Simulation summary

As$_{3}$Ir$_{4}$SbTe$_{4}$ (P1) by r²SCAN -> ΔE$_{mix}$ vs. Pca21 IrAsTe and Pca21 IrSbTe 19.90 meV/atom
C$_{2}$PtTi$_{3}$ (P6$_{3}$/mmc), neutral C vacancy, 48-atom cell, from the pure elements by MACE-MPA-0 (machine-learned potential) -> ΔE$_{f}$ 2.1 eV
InO$_{4}$V-I, substitutional Ag on the In site (site 2 of 2), 1 in 4 by HSE06 -> computed largest spacing between adjacent energy levels near the Fermi level 2.781 eV, computed gap between the highest occupied and lowest unoccupied levels 1.746 eV, total magnetization of the cell 2 μ_B, largest single-site spin moment (m$_{max}$) 0.863 μ_B
LaCrOSe2 (C2/m), (010) surface, 5.8 Å film by PBEsol -> density of states N(E) averaged over approximately E$_{F}$ ± 0.2 eV 0.244 states/eV per atom, spin polarization near the Fermi level 78.85 %, largest single-site spin moment (m$_{max}$) 3.355 μ_B
IrAl6Si2 (P-62m) by PET-OMat-S (machine-learned potential) (remark: without LO-TO splitting) -> highest Γ-point phonon frequency 358 1/cm
alpha-K$_{3}$NiO$_{2}$ by r²SCAN -> a-axis length 6.024 Å, lattice constant c 13.74 Å; vs observed: a = 6.036, c = 14.059 Å (diffraction)
Na2PdCl6, neutral Na vacancy in a sheet, 36-atom cell by r²SCAN (remark: doubtful) -> work function 8.0 eV
IrMnTaTi(1 1 0) (F-43m), 4.3 Å film by PBEsol -> density of states N(E) averaged over approximately E$_{F}$ ± 0.2 eV 0.967 states/eV per atom
Co$_{3}$Rh (Pm-3m), substitutional Au on the Rh site, 1 in 8 by PBEsol -> a-axis length 3.579 Å, average distance from the impurity site to the 12 nearest atoms 2.564 Å, volumetric strain based on volume per atom 0.842 %
Cl$_{2}$H$_{8}$MnN$_{4}$ (C2/m) by optB86b-vdW+U -> largest single-site spin moment (m$_{max}$) 4.624 μ_B
Cu$_{2}$P$_{3}$Y$_{2}$ (P-1), neutral P-on-Cu antisite (site 2 of 2), 28-atom cell by AM05 -> density of states N(E) averaged over approximately E$_{F}$ ± 0.4 eV 0.236 states/eV per atom
Au$_{2}$NSr$_{4}$(1 0 0) (I4/mmm), 7.6 Å film by r2SCAN+SOC -> work function 2.5 eV
cinnabar-type HgSe (P3$_{2}$21), substitutional Bi on the Se site, 1 in 12 by HSE06+D3(BJ) (remark: doubtful: it includes the strain energy of another functional's geometry) -> ΔE$_{sub}$ 1.5 eV
Zr2Sn2S3Se5 (P3m1), neutral Sn-on-Se antisite (site 5 of 5), 36-atom cell by AK13 -> largest single-site spin moment (m$_{max}$) 0.819 μ_B
AlIrMgRh (F-43m), neutral Mg vacancy, 32-atom cell, from the pure elements by r2SCAN+D3(BJ) (remark: doubtful) -> ΔE$_{f}$ 3.2 eV
CuIn$_{4}$Mg (I4/mcm), substitutional Cd on the Mg site, 1 in 4 by rev-vdW-DF2 (remark: doubtful: it includes the strain energy of another functional's geometry) -> ΔE$_{sub}$ 0.2 eV